Computed values

GaIn3Se3S in P3m1, -1.2% (0001) biaxial strain by r²SCAN+rVV10 -> V/N 27 Å³ per atom
NbHfN2 in P-6m2 by PET-OMAD-S (machine-learned potential) -> V/N 11 Å³ per atom
PdCoSi2 in P21, uniaxial strain ∥ [100]: -2.4% by LDA -> V/N 12 Å³ per atom
LiY2Zn8In in Pmmm by PET-MAD-S 1.6 (machine-learned potential) -> V/N 18 Å³ per atom
ordered Ta0.5Nb0.5N in P-6m2 by r2SCAN -> V/N 11 Å³ per atom
TaCdO3 in Pm-3m by vdW-DF -> V/N 13 Å³ per atom
cubic perovskite lead metastannate in Pm-3m by CHGNet 0.3.0 (machine-learned potential) -> V/N 14 Å³ per atom [experiment: PbSnO3 (Fd-3m): volume 15.39 Å³/atom (diffraction)]
copper(II) selenide in F-43m by PBE -> V/N 21 Å³ per atom [experiment: CuSe (P63/mmc): volume 19.31 Å³/atom (diffraction)]
Ta2NbO6 in P-3m1, -2.4% (0001) biaxial strain by CHGNet 0.3.0 (machine-learned potential) -> V/N 10 Å³ per atom
SnZrPb2O6 in I4/m by SevenNet-0 (machine-learned potential) -> V/N 14 Å³ per atom
V3K3C2O12 in P31m by PBE+U -> V/N 13 Å³ per atom
YMgKN2 in P-4m2, P = 3 GPa by MACE-MPA-0 (machine-learned potential) -> V/N 20 Å³ per atom